Calculated properties

At the PET-MAD-S 1.6 (machine-learned potential) level, the hafnium zirconium niobium sulfide Hf2ZrNbS8 (Pm) (remark: doubtful: it includes the strain energy of another functional's geometry) shows a ΔEf of -1.65 eV per atom.
At the HSE06 level, zinc substituting for indium (Zn_In) in In2BP3 (I-4m2) (sublattice concentration 1/10) (remark: doubtful: it includes the strain energy of another functional's geometry) shows a ΔE_sub of 0.11 eV.
At the SevenNet-l3i5 (machine-learned potential) level, a (100)-oriented surface of HgCd2S2Se (Cmc21) (18.9 Å thin film) shows a specific surface energy of 0.29 J m-2.
According to HSE06, a neutral Sb vacancy (site 1 of 3) in In4AsSb3 (P3m1) (32-atom cell) has a DOS within ~0.4 eV of EF of 0.087 states/eV per atom.
According to HSE06, iron substituting for calcium (Fe_Ca) (site 1 of 2) in calcium vanadium oxide Ca3V2O8 (C2/m) (sublattice concentration 1/12) (remark: doubtful: the cell's symmetry or starting geometry may have kept it from a lower structure) has a ΔE_sub of 4.35 eV.
According to r2SCAN+D4, a (010)-oriented surface of Ag2AsSe3 (Imm2) (12.0 Å thin film) has a specific surface energy of 0.34 J m-2.
At the PBEsol+DMFT level, VSn2Pt2Se10 (P-3m1) shows a maximum long-time d-shell magnetic moment in the paramagnetic phase of 1.630 μ_B and a max. d-shell μ_inst of 2.241 μ_B.
According to r²SCAN, a neutral palladium-on-indium antisite (Pd_In) (next to 6 In, 6 Pd and 1 Pt) in PtPd3In4 intermetallic (R3) (simulation box of 32 atoms) has a DOS within ~0.4 eV of EF of 0.377 states/eV per atom.
According to PBEsol, Te substituting for As in InAsS (P21/m) (1 in 8) has a ΔE_sub of 0.13 eV.
According to MS-PBEl, a neutral niobium monovacancy (V_Nb) in niobium molybdenum nitride NbMoN (P3m1) (simulation box of 27 atoms) has a DOS within ~0.4 eV of EF of 0.482 states/eV per atom.
At the PBEsol level, the ytterbium silver mercury germanide Yb3Ag2HgGe3 (Amm2) shows an aggregate compressional wave velocity VP of 3.520 km s⁻¹, a shear sound speed (polycrystalline) of 1.942 km s⁻¹ and a θD from the mean sound velocity of 235.8 K.
At the OFR2 level, VGe2 (P6222) (remark: doubtful: it includes the strain energy of another functional's geometry) shows a ΔEf of -0.15 eV per atom.
At the HSEsol level, the magnesium zinc telluride Mg3ZnTe4 (Cm) shows an average electron effective mass of 0.18 m_0.
According to r2SCAN+SOC, a (100)-oriented surface of PtIn5 intermetallic (P21/m) (12.5 Å thin film) has a work function φ of 4.21 eV.
According to r²SCAN, gallium substituting for cadmium (Ga_Cd) in lead cadmium sulfide Pb4CdS5 (I4) (sublattice concentration 1/4) (remark: doubtful: the k-mesh, or the interpolation on it, may be too coarse) has an average distance from the dopant site to its 5 nearest neighbors of 2.466 Å.
At the r²SCAN level, a (001)-oriented surface of BaAuGa2 intermetallic (Cmcm) (3.6 Å thin film) shows a work function φ of 3.64 eV.
According to HSE06, fluorine substituting for carbon (F_C) in MAX-phase GaTi2C (sublattice concentration 1/8) (remark: doubtful) has a ΔE_sub of -0.53 eV.
At the r²SCAN level, Al2Nb3TaMo2C6 (Pm) shows a V/N of 11.7 Å³ per atom.
At the HSE06 level, AlGeO3 (P-31m) shows a computed smallest direct gap of 5.031 eV and a hole effective mass mh* harmonically averaged over directions of 0.629 m_0.
At the r2SCAN+rVV10 level, a (110)-oriented surface of YPdNiIn intermetallic (F-43m) (4.6 Å thin film) shows a specific surface energy of 1.22 J m-2.
At the r²SCAN level, fluorine substituting for oxygen (F_O) in barium iridium zinc oxide Ba2IrZnO6 (Fm-3m) (sublattice concentration 1/18) (remark: not the ground state) shows a cell length a of 8.110 Å, an average distance from the dopant site to its 2 nearest neighbors of 2.186 Å and a ΔV/V (per-atom volumes) of 0.520 %.
At the GAM level, a (100)-oriented surface of AgSn intermetallic (I4/m) (5.3 Å thin film) shows a work function φ of 4.17 eV.
According to r²SCAN, a neutral Si vacancy (site 4 of 4) in NbW3Si8 (P4/mmm) (48-atom cell) has a DOS within ~0.4 eV of EF of 0.282 states/eV per atom.
Measurements on undoped MgGeO3 (Pbca) find an optical gap of 5.68 eV (polycrystal, 295 K, diffuse reflectance). At the HSE06 level, sulfur substituting for oxygen (S_O) in ilmenite-type MgGeO3 (R-3) (x_S = 4.17%) shows a computed width of the largest electronic gap close to EF of 4.731 eV and a computed energy gap between occupied and unoccupied states of 4.731 eV.
At the PET-MAD-S 1.6 (machine-learned potential) level, a (110)-oriented surface of Sr2MgBi2 intermetallic (Cmc21) (4.7 Å thin film) shows a specific surface energy of 0.61 J m-2.
According to LDA, Ca2LaCu (P4mm) has a DOS within ~0.2 eV of EF of 1.283 states/eV per atom and an average Fermi velocity of 2.161 10⁵ m/s.
According to optB86b-vdW, Ca substituting for Ni in L12 Ni3Sn (Pm-3m) (16.7% Ca) has a DOS within ~0.4 eV of EF of 0.806 states/eV per atom.
At the LDA level, a nanosheet of platinum vanadium sulfide PtV2S6 (C2/m) (1 monolayer) shows a computed band-gap energy of 0.00 eV.
According to r2SCAN+SOC, a neutral Y vacancy (site 1 of 2) in Y3TaPt12 (P4/mmm) (32-atom cell) has a DOS within ~0.4 eV of EF of 0.593 states/eV per atom.
According to HSE06, a substitutional magnesium impurity (Mg_Al) in Al (I4/mmm) (sublattice concentration 1/36) (remark: doubtful: it includes the strain energy of another functional's geometry) has a ΔE_sub of 0.11 eV.
At the optB88-vdW level, vanadium substituting for gold in delta-SnAu (P63/mmc) (sublattice concentration 1/16) (remark: doubtful: it includes the strain energy of another functional's geometry) shows a ΔE_sub of 1.06 eV.
According to PBEsol, the lanthanum yttrium oxide LaYO2 (R-3m) has a V/N of 20.3 Å³ per atom.